PdPb2 (I4/mcm); optB86b-vdW; volume: 24 Å³/atom; vs observed: volume = 22.95 Å³/atom (diffraction)
rock-salt europium sulfide; r2SCAN+D3; energy of formation: -2.5 eV/atom; vs observed: formation enthalpy = -2.298 eV/atom
Zr₅Pb₃ (P6₃/mcm); HSEsol; energy of formation: -0.4 eV/atom; vs observed: formation enthalpy = -404.8 kJ/mol (high-temperature direct synthesis calorimetry)
Cd₁₂Ge₁₇B₈O₅₈ (P4̄); r2SCAN+rVV10; calculated least direct gap: 2.88 eV